First-principles data

| compound | symmetry | case | measured | method | remark | result |
|---|---|---|---|---|---|---|
| ScMnRuSi2 | I-4m2 | neutral point defect Si_Sc, 25-atom cell | - | DFT (PBEsol) | - | DOS within ~0.4 eV of EF 0.619 states/eV per atom; spin polarisation near the Fermi level -16.87 %; total spin magnetic moment of the cell 12.34 Bohr magnetons; maximum spin magnetic moment on a single atom 2.416 Bohr magnetons |
| Mn2VCr3W2O16 | Imm2 | - | - | r2SCAN meta-GGA | not the ground state | formation energy per atom -2.31 eV/atom |
| LiNb3O8 | P21/c | - | band gap = 3.76 eV (powder, diffuse reflectance) | PBEsol+DMFT | - | calculated band gap Eg 4.41 eV |
| zinc metatitanate (ZnTiO3) | P-1 | (100)-oriented surface, 9.9 Å film | - | DFT-LDA | - | E_vac − E_CBM 3.79 eV |
| Hf2ZrW3C6 | C2/m | neutral point defect Zr_Hf, 24-atom cell | - | r²SCAN-L | - | DOS within ~0.4 eV of EF 0.287 states/eV per atom |
| Cd3ZnS3Se | Amm2 | point defect Au_Cd (next to 2 S and 2 Se), 1 in 12 | - | DFT (PBEsol) | - | calculated width of the largest electronic gap close to EF 0.659 eV; calculated E_LUMO − E_HOMO 0.000 eV |
| PbCdSn2S4 | Pm | neutral Sn vacancy (3-fold site), 32-atom cell | - | DFT-LDA | - | calculated width of the largest electronic gap close to EF 0.314 eV; calculated E_LUMO − E_HOMO 0.314 eV |
| AcSbOSe2 | P4/nmm | - | - | SevenNet-l3i5+D3(BJ) (machine-learned potential) | without LO-TO splitting | highest optical phonon frequency at Γ 440 cm⁻¹ |
| Zr4TiIn5 | P4/mmm | neutral point defect v_Zr (site 2 of 2), 40-atom cell, from the pure elements | - | PET-OMat-S (machine-learned potential) | - | E_form 1.24 eV |
| In3Ga | Fmmm | - | - | DFT (PBEsol) | - | DOS within ~0.4 eV of EF 0.410 states/eV per atom |
| CrIr4 | I4/m | (001) surface, 3.8 Å film | - | r2SCAN meta-GGA | doubtful | magnetic moment 0.18 μ_B/atom |
| V3Cr2Al2 | R-3m | neutral point defect Va_Cr, 28-atom cell, from the pure elements | - | rVV10 | doubtful: it includes the strain energy of another functional's geometry | E_form 1.78 eV |
| MoCr2 | P6_3/mmc | - | - | HSE06 hybrid DFT | - | DOS within ~0.4 eV of EF 0.824 states/eV per atom |
| TiNbGe2Si2 | C2 | - | - | rev-vdW-DF2 | - | DOS within ~0.2 eV of EF 0.299 states/eV per atom |
| RuCoNi | C2/m | - | - | DFT-LDA | - | DOS within ~0.2 eV of EF 1.548 states/eV per atom; spin polarisation near the Fermi level -5.93 %; maximum spin magnetic moment on a single atom 1.140 Bohr magnetons |
| MgRhIn2 | Cmcm | (001)-oriented surface, 16.8 Å film | - | DFT (PBEsol) | - | DOS within ~0.2 eV of EF 0.473 states/eV per atom |
| Ga2AsSb | P1 | - | GaAs0.5Sb0.5 (alloy, F-43m): band gap = 0.81 eV | HSE06 hybrid DFT | - | calculated width of the largest electronic gap close to EF 0.743 eV; calculated E_LUMO − E_HOMO 0.743 eV |
| ScZrTi2P2 | I4mm | - | - | DFT (PBEsol) | - | lowest zone-center optical phonon frequency (negative if imaginary) 167.9 cm⁻¹ |
| Sc2TeS | P63/mmc | neutral Sc vacancy, 32-atom cell, from the pure elements | - | MACE-MPA-0 (machine-learned potential) | - | E_form 1.30 eV |
| Sc3Ru2Pt | P-3m1 | - | - | DFT (PBEsol) | - | DOS within ~0.4 eV of EF 0.414 states/eV per atom |
| HfZr2N | Immm | - | - | r2SCAN meta-GGA | - | a-axis length 3.351 angstrom; lattice parameter b 4.384 angstrom; c-axis length 9.869 angstrom |
| Pt5Se9Te | P1 | neutral point defect v_Pt (site 2 of 5), 30-atom cell | - | HSE06 hybrid DFT | doubtful: the run may have ended in a false, metastable or unconverged electronic or spin state | DOS within ~0.4 eV of EF 0.284 states/eV per atom |
| Ru2CoNi | R-3m | (11-20)-oriented surface, 5.2 Å film | - | DFT (PBEsol) | - | workfunction 4.61 eV |
| LuSi2NbO8 | I-4 | neutral point defect v_Si (site 1 of 2), 60-atom cell | - | HSE06 hybrid DFT | - | average displacement of first-nearest-neighbor atoms away from the defect site 0.131 angstrom; maximum host-atom displacement Δr_max 0.203 angstrom |
| KTlI2 | R-3m | (11-20) surface, 9.8 Å film | - | HSE06 hybrid DFT | - | calculated band gap Eg 3.83 eV |
| MgPd8 | I4/mmm | - | - | DFT (PBEsol) | - | elastic tensor component C33 228.2 GPa; elastic tensor component C44 91.44 GPa; Poisson's ratio (Hill) 0.344; polycrystalline longitudinal elastic wave velocity vl 4.897 km/s; polycrystalline transverse sound velocity 2.387 km/s; elastic-constant Debye temperature TD 326.3 K |
| YbNi2Ge2 | I4/mmm | (100) surface, 8.0 Å film | - | TASK | doubtful | DOS within ~0.2 eV of EF 0.476 states/eV per atom |
| K2TiBr4I2 | C2/m | (001) surface, 18.7 Å film | - | r2SCAN meta-GGA | - | ionisation energy 6.28 eV |
| Co2Pd3Ni4 | C2/m | - | - | r²SCAN+rVV10 | - | DOS within ~0.2 eV of EF 0.887 states/eV per atom; spin polarisation near the Fermi level -73.44 %; maximum spin magnetic moment on a single atom 2.123 Bohr magnetons |
| A15 Mo3Sn | Pm-3n | point defect Be_Sn, 1 in 8 | - | MACE-MPA-0 (machine-learned potential) | - | energy of substitution -0.01 eV |
| Ba2Sr3Nb4O15 | P3m1 | - | - | r2SCAN meta-GGA | doubtful: the cell and its end members may not have kept one structure | mixing energy relative to Ba5Nb4O15 and Sr5Nb4O15 in the P-3m1 structure 4.336 meV per atom |
| CaMg4Sn3 | P4/mmm | point defect Cd_Mg, 6.25% Cd | - | MS-PBEl | - | DOS within ~0.4 eV of EF 0.246 states/eV per atom |